When WTe2 (R3m) is calculated with rev-vdW-DF2, the calculated electronic band gap is 0.88 eV. Measurements on WTe2 (1T' monolayer, Pmn21) find a band gap of 0.06 eV (monolayer, film, ARPES).

When Al2 O6 Sc1 Y1 (P-3m1) (-2.4% (10-10) biaxial strain) is calculated with HSE, the calculated electronic band gap is 5.76 eV.

We ran GGA-PBE on Nb5 P6 (P63/mcm) (+1.5% (0001) biaxial strain) and found that its calculated electronic band gap is 0.00 eV.

When Au1 Ga1 Hf1 (P-6m2) (+4.5% (0001) biaxial strain) is calculated with revPBE, the density of states N(E) averaged over approximately EF ± 0.2 eV is 0.465 states/eV per atom.